First-principles data

crystal, symmetry, case, method, remark, result, experimental value
Ga2Al4NAs5, P3m1, -, PET-OMat-S (machine-learned potential), -, volume 21.3 Å³/atom, -
monoclinic InGaO3 (indium gallium oxide), #8, -, DFT (PBE), -, mean electron effective mass 0.16 m_e, -
PbSi2C3, P63mc, -1.5% biaxial strain in the (11-20) plane, DFT (PBEsol), -, computed band gap 0.24 eV, -
L10 NiPd, -, -, MEAM (force field), -, volume 13.1 Å³/atom, -
Ge2Sc2Te5, P-3m1, -, DFT-LDA, without LO-TO splitting, highest zone-center phonon frequency 248 cm-1, -
orthorhombic Co3Al2GeO8, #44, -, DFT (PBEsol), -, longest distance from Ge to its first shell of neighbours 1.851 Å, -
trigonal HfSnS4 (hafnium tin sulfide), #164, -, optB88-vdW, -, volume 22.9 Å³/atom, -
trigonal Zn4V2O9 (zinc vanadium oxide), #165, -, PBE+U, -, formation energy -1.99 eV/atom, -
monoclinic ordered Sn0.5Ge0.25Si0.25O2, #5, -, MACE-MPA-0+D3(BJ) (machine-learned potential), -, volume 16.2 Å³/atom, -
Cu3VSe2S2, Cmm2, +2.4% biaxial strain in the (010) plane, PET-OMAD-S+D3(BJ) (machine-learned potential), -, "energy relative to the unstrained cell 5.568 meV/atom; mean in-plane stress, positive in tension 1.964 GPa", -
cubic Ba2NiWO6 (barium nickel tungsten oxide), #225, -, MACE-MPA-0 (machine-learned potential), -, volume 13.8 Å³/atom, volume 13.11 Å³/atom (diffraction)
tetragonal Pt-Pb compound PtPb4, #125, "-2.25% biaxial strain in the (100) plane, other dimensions held", SevenNet-0 (machine-learned potential), -, "energy relative to the unstrained cell 9.220 meV/atom; mean in-plane stress, positive in tension -2.420 GPa", -